Computed values

When tetragonal BeOsPb (I4mm, tetragonal) is calculated with LAK, the V/N is 17 Å³/atom. We ran r2SCAN on tetragonal YTi2Ru3 (P4/mmm, tetragonal) and found that its V/N is 16 Å³/atom. We ran PBEsol on Na2Al2Se3S (P1) and found that its V/N is 24 Å³/atom. When trigonal Li2AgAl3Te6 (P31m, trigonal) is calculated with LAK, the V/N is 28 Å³/atom. We ran PET-OMAD-S (machine-learned potential) on rhombohedral ordered InAs0.75Sb0.25 (R3m, rhombohedral) (-0.5% (0001) biaxial strain) and found that its V/N is 30 Å³/atom. We ran Stillinger-Weber (force field) on triclinic Cd2Zn4TeSSe4 (P1, triclinic) and found that its V/N is 25 Å³/atom. We ran r2SCAN on KAgO2 (C2/c) and found that its V/N is 20 Å³/atom. We ran r2SCAN on orthorhombic ordered AlAs0.5Sb0.5 (Pmn2_1, orthorhombic) and found that its V/N is 26 Å³/atom. We ran r2SCAN on cubic MgAu4Sn (F-43m, cubic) and found that its V/N is 20 Å³/atom. When CuAl2-type Ta2Ni is calculated with PBEsol, the V/N is 15 Å³/atom. Experimentally, Ta2Ni (I4/mcm) has a volume of 15.55 Å³/atom (diffraction). When tetragonal Au2PSe4 (I-42m, tetragonal) is calculated with r2SCAN, the V/N is 25 Å³/atom. We ran PBEsol on tetragonal Ca2AuIn (P4/mmm, tetragonal) and found that its V/N is 25 Å³/atom. We ran BEEF-vdW on rhombohedral Hf3ZrMo6Cr2 (R3m, rhombohedral) and found that its V/N is 17 Å³/atom. When orthorhombic CdMg4SSe4 (Imm2, orthorhombic) is calculated with PET-OMAD-S (machine-learned potential), the V/N is 26 Å³/atom. We ran B1WC on trigonal Pd3PtAg2S6 (P-3m1, trigonal) (under an applied pressure of 4 GPa) and found that its V/N is 17 Å³/atom. When orthorhombic VWAgPt (Pmmm, orthorhombic) is calculated with revTPSS, the V/N is 15 Å³/atom. When hexagonal HfSiC2 (P6_3mc, hexagonal) is calculated with PBEsol, the V/N is 13 Å³/atom. We ran PET-OMAD-S (machine-learned potential) on tetragonal InGaAl2P4 (P-42m, tetragonal) and found that its V/N is 22 Å³/atom. When orthorhombic ScZr2PdCu2Al3 (Amm2, orthorhombic) is calculated with PBEsol, the V/N is 17 Å³/atom. When orthorhombic ordered Cd0.5Mg0.5Te (Pmm2, orthorhombic) is calculated with PBEsol, the V/N is 34 Å³/atom. When rhombohedral CsFeF6 (R-3m, rhombohedral) is calculated with PBEsol, the V/N is 17 Å³/atom. We ran PBEsol on trigonal Ga2Al4N5P (P3m1, trigonal) and found that its V/N is 12 Å³/atom. When tetragonal Hf4CN2 (I4/mmm, tetragonal) is calculated with r2SCAN, the V/N is 14 Å³/atom. When tetragonal Au2AgNiIn2 (P-4m2, tetragonal) is calculated with PBEsol, the V/N is 20 Å³/atom.